{"compound": "Ir₆PtW₅", "space_group": "#71", "system": "Mössbauer hyperfine parameters of 193Ir", "method": "r²SCAN", "average isomer shift relative to Ir metal [mm/s]": 0.60}
{"compound": "CoGe₂Tm₂", "space_group": "#12", "method": "r²SCAN", "per-atom electron population of the occupied Tm(5d) states": 2.1, "DOS-weighted average of E − E_F over occupied Tm 5d states [eV]": -2.61, "per-atom electron population of the occupied Co(3d) states": 7.9, "DOS-weighted average of E − E_F over occupied Co 3d states [eV]": -1.59, "per-atom electron population of the occupied Ge(4s) states": 1.3, "DOS-weighted average of E − E_F over occupied Ge 4s states [eV]": -9.01}
{"compound": "Au₂P₃", "space_group": "#12", "method": "r²SCAN", "imaginary part of the interband dielectric function at 0.5 eV": 1.7, "imaginary part of the interband dielectric function at 0.75 eV": 2.2, "imaginary part of the interband dielectric function at 1 eV": 3.5, "imaginary part of the interband dielectric function at 1.25 eV": 7.7, "imaginary part of the interband dielectric function at 1.5 eV": 9.7, "imaginary part of the interband dielectric function at 2 eV": 13}
{"compound": "AlGaIr₂Ni₂Ti₂", "space_group": "#115", "method": "r²SCAN", "mean ε2 over 800–2500 nm (interband only, no Drude term)": 29}
{"compound": "InSe₃Sn₂", "space_group": "#71", "method": "r2SCAN+rVV10", "density of states at the Fermi energy including spin-orbit interaction [per eV per atom]": 0.24}
{"compound": "Al₅Mo", "space_group": "#167", "method": "r²SCAN", "modulus of rigidity (G) [GPa]": 98.7, "elastic modulus (E) [GPa]": 237, "negative ratio of transverse to axial strain": 0.20, "mass density [g/cm3]": 4.22, "bulk modulus under hydrostatic loading [GPa]": 131, "universal anisotropy": 0.09, "observed": "Al5Mo (phase not stated): density 3.981 g/cm³ (X-ray)"}
{"compound": "BaGe(BO3)2", "space_group": "R-3", "method": "r²SCAN", "bulk modulus under hydrostatic loading [GPa]": 111}
{"compound": "In₅Th₃", "space_group": "#63", "method": "r²SCAN", "unscreened intraband plasma energy [eV]": 2.49, "minimum principal-axis bare plasma energy ħω_p,min [eV]": 2.28, "lowest plasmon frequency [eV]": 12.66, "plasmonic figure of merit −ε′/ε″ at 633 nm": 0.01, "solar absorptance α_s (opaque) [%]": 40, "T_vis of a 10 nm film [%]": 19}
{"compound": "Al₃La₂Sc", "space_group": "#166", "method": "r²SCAN", "V/N [A^3/atom]": 24.4}
{"compound": "C₈H₈CuN₄NaO₂Se₄", "space_group": "#14", "method": "r2SCAN+rVV10", "enthalpy of formation [eV per atom]": -0.20}
{"compound": "AlMg₆Zn", "space_group": "#187", "method": "r²SCAN", "V/N [A^3/atom]": 20.1}
{"compound": "InBr (indium(I) bromide)", "space_group": "#141", "method": "HSE", "calculated band-gap energy [eV]": 1.35, "observed": "InBr (Cmcm): band gap 2.13 eV (an indirect exciton gap, at 2 K, by wavelength-modulated absorption, on a single crystal)"}
{"compound": "Ga₂NiZr", "space_group": "#63", "method": "r²SCAN", "per-atom electron population of the occupied Zr(4d) states": 3.1, "DOS-weighted average of E − E_F over occupied Zr 4d states [eV]": -2.64, "per-atom electron population of the occupied Ni(3d) states": 8.8, "DOS-weighted average of E − E_F over occupied Ni 3d states [eV]": -2.52, "per-atom electron population of the occupied Ga(4s) states": 1.1, "DOS-weighted average of E − E_F over occupied Ga 4s states [eV]": -7.50}
{"compound": "La₃Ni₆Zn₅", "space_group": "#71", "method": "r²SCAN", "avg. Bader vol. (La) [Å3]": 21.3, "avg. Bader vol. (Ni) [Å3]": 14.8, "avg. Bader vol. (Zn) [Å3]": 16.7}
{"compound": "L12 ScIr3", "space_group": "Pm-3m", "method": "r²SCAN", "plasma energy [eV]": 6.28, "√⟨v_F²⟩ [×10⁵ m/s]": 4.48, "product of resistivity and mean free path [×10⁻¹⁶ Ω m²]": 6.33}
{"compound": "N₆ScTi₃Zr₂", "space_group": "#12", "method": "r²SCAN", "calculated band-gap energy [eV]": 0.00}
{"compound": "Cu₂InSc₆", "space_group": "#71", "method": "r²SCAN", "Cu–Cu nearest-neighbor distance [Å]": 2.40, "nearest-neighbour Sc–Cu distance [Å]": 2.60, "nearest-neighbour Sc–In distance [Å]": 2.93}
{"compound": "Sr2MnPt4Sn3", "space_group": "P-4m2", "method": "r²SCAN", "size of the spin moment per manganese atom with spin-orbit interaction included [μB]": 4.14}
{"compound": "CuMgRh₂Sc₄", "space_group": "#166", "method": "r²SCAN", "enthalpy of formation [eV per atom]": -0.57}
{"compound": "Li2BaTiS4", "space_group": "I-42m", "method": "r2SCAN shifted to the HSE06 gap", "ordinary refractive index at 589 nm": 2.35, "refractive index n_c at 589 nm": 2.38}
{"compound": "YLF (YLF)", "method": "r²SCAN", "basal-plane hole effective mass [m_0]": 15, "c-axis hole mass m_h,c [m_0]": 7.7}
{"compound": "AsGeLa₂", "space_group": "#63", "method": "r2SCAN+rVV10", "per-atom electron population of the occupied La(5d) states": 2.1, "per-atom electron population of the occupied La(4f) states": 0.1, "DOS-weighted average of E − E_F over occupied La 4f states [eV]": -1.88, "per-atom electron population of the occupied Ge(4s) states": 1.4, "DOS-weighted average of E − E_F over occupied Ge 4s states [eV]": -8.28, "per-atom electron population of the occupied Ge(4p) states": 2.7}
{"compound": "BiBr₆Yb", "space_group": "#146", "method": "r2SCAN+rVV10", "basal-plane hole effective mass [m_0]": 1.9, "c-axis hole mass m_h,c [m_0]": 3.9}
{"compound": "CuSnTi", "space_group": "#139", "method": "r²SCAN", "nearest-neighbour Cu–Sn distance [Å]": 2.68, "nearest-neighbour Ti–Sn distance [Å]": 2.78}